{"compound": "rhombohedral Tb2B", "space_group": "R-3m, rhombohedral", "method": "SevenNet-l3i5 (machine-learned potential)", "remark": "doubtful: it relaxed to a cell whose proportions differ from the given one's by over 8%", "mean atomic volume [Å^3/atom]": 25.0}
{"compound": "MgZnS2", "space_group": "R3m", "method": "DFT (PBEsol)", "lowest zone-center optical phonon frequency (negative if imaginary) [1/cm]": 72.15, "κl,avg (300 K) [W/(m·K)]": 15.23, "κL perpendicular to c at 300 K [W/(m·K)]": 16.43, "mean κ_lat of the monoisotopic crystal at T = 300 K [W/(m·K)]": 15.85}
{"compound": "rhombohedral CdIrF6", "space_group": "R-3, rhombohedral", "method": "SevenNet-l3i5 (machine-learned potential)", "remark": "without LO-TO splitting", "highest-frequency Γ mode without LO–TO splitting [1/cm]": 595}
{"compound": "monoclinic Cu2CdSiS3Se", "space_group": "Cm, monoclinic", "method": "hybrid DFT (HSE06)", "calculated energy gap [eV]": 2.09}
{"compound": "InAl3PAs3", "space_group": "Pmm2", "system": "at 4 GPa", "method": "DFT (PBEsol)", "remark": "doubtful", "static dielectric constant": 11.9}
{"compound": "tetragonal ordered Cs1.5Rb0.5S", "space_group": "P-4m2, tetragonal", "system": "at 0.5 GPa", "method": "LAK", "calculated energy gap [eV]": 2.09}
{"compound": "Cd3Al2GaSb3Te3", "space_group": "Cm", "method": "hybrid DFT (HSE06)", "formation energy [eV/atom]": -0.41}
{"compound": "tetragonal Mg3Co2Ga", "space_group": "P4/mmm, tetragonal", "method": "DFT (PBEsol)", "isotropic aggregate VS [km/s]": 2.717, "Debye temperature from elastic constants [K]": 366.9}
{"compound": "triclinic Sc3CuO6", "space_group": "P-1, triclinic", "system": "+3% biaxial strain in the (010) plane", "method": "hybrid DFT (HSE06)", "calculated direct band gap [eV]": 2.333}
{"compound": "monoclinic K2HOCl", "space_group": "P21/m, monoclinic", "method": "hybrid DFT (HSE06)", "calculated direct band gap [eV]": 5.511}
{"compound": "trigonal HfTiSe3Te", "space_group": "P3m1, trigonal", "method": "r²SCAN+D3(BJ)", "incompressibility [GPa]": 33}
{"compound": "orthorhombic Ba2SrCaS4", "space_group": "Cmmm, orthorhombic", "method": "DFT (r2SCAN)", "mean atomic volume [Å^3/atom]": 29.6}
{"compound": "monoclinic Sr2ZnNAs", "space_group": "P21/m, monoclinic", "method": "DFT (PBEsol)", "me* [m0]": 0.64}
{"compound": "orthorhombic B2NP", "space_group": "Pmc21, orthorhombic", "method": "PET-MAD-S 1.6+D3(BJ) (machine-learned potential)", "Debye temperature from elastic constants [K]": 1274}
{"compound": "tetragonal MgAl2Se4", "space_group": "P-42m, tetragonal", "method": "HSE06+BSE", "refractive index at 589 nm including excitonic effects": 2.534}
{"compound": "alpha-zirconium monosilicide", "method": "r²SCAN+SOC", "mean atomic volume [Å^3/atom]": 17.7, "lab value": "volume = 17.41 Å³/atom (diffraction)"}